Simulation summary

[PBEsol] Hf4CuGa (space group P4/mcc), (101) surface, 8.1 Å film: electron work function = 3.8 eV
[HSE06+SOC] wurtzite gallium phosphide (space group P63mc), Ti(Ga), site fraction 1/18: net spin magnetic moment per cell = 1 μ_B, highest spin magnetic moment among all atomic sites = 0.806 μ_B, maximum absolute m_orb over all atomic sites = 0.031 μ_B
[rVV10] Ta3ReSe8 (space group Imm2), V(Se)^0 (site 1 of 4), 24-atom supercell, elemental reference states: formation energy = 3.0 eV
[r²SCAN] SrPd2Si2 (space group I4/mmm): formation energy from the elements = -0.8 eV/atom
[r²SCAN] Rh3Ti (space group Pmmn): theoretical VBM–CBM gap = 0.0 eV; vs measured: Rh3Ti (Pm-3m): band gap = 0 eV (a metal, no gap)
[r2SCAN+SOC] ScZnGaAl (space group Pmmm), neutral C interstitial, 32-atom cell, from the pure elements (remark: doubtful: it includes the strain energy of another functional's geometry): formation energy = 0.9 eV
[r²SCAN] Pb2SSe (space group I41/amd), (110) surface, 8.5 Å film: mean nearest-neighbour (NN) spacing = 2.765 angstrom, geometric slab thickness excluding atomic radii = 6.513 angstrom, shortest interatomic distance d_min = 2.731 angstrom
[r2SCAN+rVV10] SnGeS3 (space group P21/c), 2D form, 1-layer-thick film: electron affinity (EA) = 3.6 eV
[optB88-vdW] NbAu2 (space group P6/mmm): DOS within ~0.4 eV of E_F = 0.379 states/eV per atom
[r²SCAN] Zr3S (space group P1), Ar(i)^0, 32-atom simulation cell: largest displacement of a host atom = 2.245 angstrom
[r2SCAN+D3(BJ)] CsCaP (space group P4/nmm), V(P)^0, 48-atom supercell, elemental reference states (remark: doubtful: it includes the strain energy of another functional's geometry): formation energy = 4.3 eV
[HSE06] Zr2Pt2GaBi (space group I-42d) (remark: doubtful: it includes the strain energy of another functional's geometry): formation energy from the elements = -1.1 eV/atom
[r2SCAN+rVV10] Fe3Ni5 (space group Cmmm): DOS within ~0.4 eV of E_F = 0.633 states/eV per atom, spin polarization near E_F = -57.36 %, highest spin magnetic moment among all atomic sites = 3.107 μ_B
[HSE06] SrAlSiH (space group P3m1): unit-cell parameter a = 4.213 angstrom, lattice parameter c = 4.951 angstrom, density ρ = 3.135 g/cm3, mean nearest-neighbour (NN) spacing = 2.113 angstrom, shortest interatomic distance d_min = 1.742 angstrom; vs measured: a = 4.214, c = 4.952 Å (powder)
[r2SCAN+D3(BJ)-ATM] CsK2ScP2O8 (space group P-3m1), Sr(K), site fraction 1/4: substitution energy E_sub = 0.9 eV
[PET-OMat-S (machine-learned potential)] TiWMo2Si8 (space group P4/mmm), Fe(Mo), site fraction 1/8: substitution energy E_sub = 1.1 eV
[N12-SX] (110)-oriented MgCu2SiS2Se2 surface (space group Fmm2), film 8.3 angstroms in thickness: theoretical VBM–CBM gap = 1.8 eV
[HSE06] Cd2Hg2SeTe3 (space group Amm2): theoretical width of the largest electronic gap close to E_F = 0.458 eV, theoretical electronic gap between occupied and empty levels = 0.458 eV
[PET-OMAD-S (machine-learned potential)] Ge5Si (space group P31m): formation energy from the elements = 0.0 eV/atom
[r2SCAN+D3(BJ)] HgC4N2H4Br2 (space group C2/m), neutral Br vacancy, 26-atom cell, from the pure elements: formation energy = 2.6 eV
[r2SCAN+rVV10] W3MoSe6Te2 (space group Imm2), Mo(W)^0 (next to 6 Se), 24-atom simulation cell: mean outward relaxation of the nearest neighbours around the defect = 0.002 angstrom, largest displacement of a host atom = 0.009 angstrom
[vdW-DF3-opt2] SbH4Br (space group P4/nmm): volume = 15 A^3/atom
[HSE12] Ba4Ag3Cu (space group Pmm2), V(Ba)^0 (next to 5 Ag and 2 Cu), 32-atom simulation cell: DOS within ~0.4 eV of E_F = 0.574 states/eV per atom
[HSE06] (100)-oriented ZrAuGe2 surface (space group P4/nmm), film 13.6 angstroms in thickness (remark: doubtful: it includes the strain energy of another functional's geometry): E_surf = 1.5 J/m2